Calculated properties

formula, symmetry, case, method, remark, result, experiment
BaLa₂(Te₃O₈)(TeO₃)₂, C2/c, -, r2SCAN meta-GGA, -, cell volume per atom 16.7 Å3/atom, -
calcium metagermanate (CaGeO₃), Cmcm, "put: Y, on: Ca, density: saturated, kelvin: 300, level: hse06-edges", "py-sc-fermi, on r²SCAN's energies with HSE06's band edges", or less, log10 of the electron carrier density n (cm⁻³) at room temperature 11.5, -
NaGdCl₄ (sodium gadolinium chloride), P1̄, -, r2SCAN meta-GGA, -, shear modulus 12 GPa; tensile modulus 30 GPa, -
ThRh4B4, P42/nmc, -, r2SCAN meta-GGA, -, mass density 10.51 g cm⁻³; E_hull (compound itself excluded from the hull) 46 meV atom⁻¹; cohesive energy (E_coh) 6.46 eV atom⁻¹; DOS(EF) 0.35 per eV per atom, -
LaPdGa, Pnma, (100) surface, r2SCAN meta-GGA, -, surface formation energy 1.11 J/m2, -
intermetallic MnFeAl₂, Pmmm, -, r2SCAN meta-GGA, -, bulk modulus B0 115 GPa, -
Hf₂N₂S, P3̄m1, (0001) facet, r²SCAN+rVV10, -, IP 6.79 eV, -
Ti₁₈BC₁₅, C2/m, -, r2SCAN meta-GGA, -, formation energy per atom -0.95 eV atom⁻¹, -
Sc₃SnB (scandium tin boride), Pm3̄m, species: CH4, r2SCAN meta-GGA, -, exothermicity of the CH₄ uptake reaction 5.43 eV per molecule; relative mass taken up as CH₄ in the first step 1.5 %, -
intermetallic La₃Ni₃Zn, Cmcm, "(001) facet, spin polarisation off", DFT (PBEsol), -, surface formation energy 0.99 J/m2, -
BaPtGe, P213, -, r2SCAN meta-GGA, -, mass density 8.59 g cm⁻³; E_hull (compound itself excluded from the hull) -177 meV atom⁻¹; cohesive energy (E_coh) 4.89 eV atom⁻¹; DOS(EF) 0.21 per eV per atom, -
Bi₅S₇ (bismuth sulfide), C2/m, (001) facet, RPBE, relaxed again to a c axis 9% longer than its try's, RPBE ΔE_ads(*H) 0.23 eV, -
Rb₂AgNbTe₄ (rubidium silver niobium telluride), Fddd, -, r²SCAN+rVV10, -, mass density 4.88 g cm⁻³; E_hull (compound itself excluded from the hull) -12 meV atom⁻¹; cohesive energy (E_coh) 3.45 eV atom⁻¹, -
Mg2InN, P63/mmc, -, HSE06 hybrid DFT, -, net spin moment 0.00 μ_B/atom, -
BiInTe (bismuth indium telluride), Pnma, -, HSE06 hybrid DFT, -, calculated Eg 0.94 eV, -
intermetallic LaPd₂Al₂, P4/nmm, (201) facet, r²SCAN+rVV10, -, surface formation energy 1.51 J/m2, -
half-Heusler MgAuSn, -, (110) facet, r²SCAN+rVV10, -, electron work function 4.42 eV, -
Mg3ZnTe4, I-42m, (110) surface, r²SCAN+rVV10, -, semilocal ionization energy 5.95 eV; semilocal electron affinity χ = E_vac − EC 3.27 eV, -
ZnNi2S4, Fd-3m, -, r2SCAN meta-GGA, -, formation energy per atom -0.53 eV atom⁻¹, -
tI32-BaGe₃, -, -, r²SCAN+rVV10, -, shear modulus 40 GPa; tensile modulus 94 GPa, -
spinel LiAl₅O₈, -, -, HSE06 hybrid DFT, -, calculated Eg 7.48 eV, -
intermetallic Pt₂ZnAl, Fm3̄m, (111) facet, r2SCAN meta-GGA, -, surface formation energy 1.40 J/m2, -
orthorhombic distrontium silicide, Pnma, -, r²SCAN+rVV10, -, formation energy per atom -0.48 eV atom⁻¹, "formation enthalpy -119.1 kJ/mol (powder, 298 K, Knudsen effusion mass spectrometry and weight loss)"
alpha-gallia, R3̄c, (101̄1) facet, r2SCAN meta-GGA, -, surface formation energy 1.62 J/m2, -
Ca₃Ag₃GeP₂, P6̄2m, -, r2SCAN meta-GGA, -, mass density 5.26 g cm⁻³; E_hull (compound itself excluded from the hull) -10 meV atom⁻¹; cohesive energy (E_coh) 3.61 eV atom⁻¹; DOS(EF) 0.22 per eV per atom, -
Rb₂(SeH)I, P2₁/m, -, evGW0, -, calculated Eg 5.90 eV, -
Cu2InGaS4, I-42m, -, r²SCAN+rVV10, -, bulk modulus B0 84 GPa, -
Y2C electride, R-3m, -, r²SCAN+rVV10, -, surface energy γ of the lowest-energy face in its most stable termination 0.98 J/m2; work function of the most stable termination of the lowest-energy surface 3.62 eV, -
Ag2InGaTe2Se2, C2, -, HSE06+D3, -, calculated lowest direct bandgap 1.24 eV; calculated SOC-corrected band gap 1.06 eV; mass density 6.03 g cm⁻³; E_hull (compound itself excluded from the hull) 26 meV atom⁻¹, -
RuSeS, P2₁3, -, HSE06+D3, -, formation energy per atom -0.81 eV atom⁻¹, -
cadmium orthosilicate (Cd₂SiO₄), R3̄, -, r2SCAN meta-GGA, -, cell volume per atom 14.2 Å3/atom, -
Sc₅GeTe₄, I4/m, neutral V_Te center, r2SCAN meta-GGA, -, vacancy-induced change in total magnetic moment 0.00 μB, -